GGA-PBEsol gives monoclinic Fe$_3$CoB$_4$ in Pm (-2% uniaxial strain along [001]) a net moment of 0.39 μB per atom. When ZrO2 (monoclinic, P21/c) at ambient pressure is measured, the highest zone-centre phonon is 757 cm⁻¹ (highest Raman-active mode, Raman spectroscopy). GGA-PBEsol gives cubic ZrO$_2$ (at 8 GPa) (remark: without LO-TO splitting) a top optical phonon of 596 cm⁻¹. GGA-PBE predicts that cubic K$_2$Te in Fm$\bar{3}$m has a calculated band gap of 2.18 eV. AM05 gives monoclinic CrMoN$_2$ in Cm a calculated band gap of 0.00 eV. vdW-DF gives tetragonal SnGeSi$_2$N$_4$ in I$\bar{4}$ a volume of 13.6 Å³ per atom. PET-MAD-S 1.6+D3(BJ) (machine-learned potential) gives GeSSe in P3m1 a volume of 21.1 Å³ per atom. GGA-PBE gives orthorhombic Hf$_3$ZrO$_8$ in Pmm2 (+2% uniaxial strain along [010]) a volume of 11.4 Å³ per atom. SevenNet-l3i5 (machine-learned potential) predicts that rhombohedral Al$_3$GaO$_6$ in R3 has an energy of formation of -2.71 eV per atom. r²SCAN gives cubic NbAs$_2$ in Pa$\bar{3}$ (remark: doubtful: it includes the strain energy of another functional's geometry) an energy relative to the C2/m structure of 694.8 meV/atom. SCAN predicts that willemite-II Si$_3$N$_4$ (remark: doubtful: it includes the strain energy of another functional's geometry) has an energy relative to the P63/m structure of 96.41 meV/atom. EAM (force field) gives monoclinic CoNiAl$_2$ in P2$_1$ (-3% uniaxial strain along [100], other dimensions held) an energy relative to the unstrained cell of 9.758 meV/atom and a uniaxial stress, positive in tension of -10.02 GPa. r²SCAN predicts that Ge2SeTe in P4/mmm (at 0.5 GPa) has a lowest optical phonon at the zone centre (negative if imaginary) of -125.3 cm⁻¹. GGA-PBE gives tetragonal Li$_2$BiPO$_6$ in P4/m (at 6 GPa) a density of states within about 0.2 eV of the Fermi level of 0.379 states/eV per atom. MACE-MPA-0 (machine-learned potential) gives rhombohedral Co$_3$NiSi$_8$ in R$\bar{3}$m (+2% biaxial strain in the (0001) plane) a volume of 13.4 Å³ per atom. GGA-PBE gives Ca2FeMoBi4 in P-4m2 (at 3 GPa) a volume of 25.1 Å³ per atom. GGA-PBE predicts that orthorhombic AgCo$_3$ in Pmmm has a net moment of 1.25 μB per atom. Measurements on GaTe0.5Se0.5 (alloy, monoclinic, C2/m) find a band gap of 1.8 eV (nanostructure, photoluminescence). PBE+D3(BJ) gives trigonal Ga$_2$TeSe in P3m1 (-1.6% biaxial strain in the (0001) plane) a calculated band gap of 0.59 eV. Measurements on ThO2 (phase not stated) find a static permittivity of 18.9 (298 K, at 0.3 MHz). GGA-PBEsol predicts that tetragonal ThO$_2$ in P4$_2$/mnm has a static permittivity of 17.2. MACE-MPA-0 (machine-learned potential) predicts that Ca2HfRuO6 in #87 has an energy of formation of -2.71 eV per atom. GGA-PBEsol predicts that rhombohedral HfTaC$_2$ in R$\bar{3}$m has an energy of formation of -0.90 eV per atom. r²SCAN gives orthorhombic MgSnTa$_2$O$_8$ in Amm2 a hole mass (harmonic mean over directions) of 1.517 m_e. GGA-PBE gives trigonal GaAlNAs in P3m1 a density of states within about 0.2 eV of the Fermi level of 0.103 states/eV per atom. GGA-PBE gives a two-dimensional crystal of BiAsSTe$_2$ (on the lattice of BiSbSTe2) (remark: doubtful) an ionization potential of 5.40 eV. PET-OMat-S (machine-learned potential) gives tetragonal Ti$_2$AlCu in P4/mmm (remark: without LO-TO splitting) a top optical phonon of 310 cm⁻¹.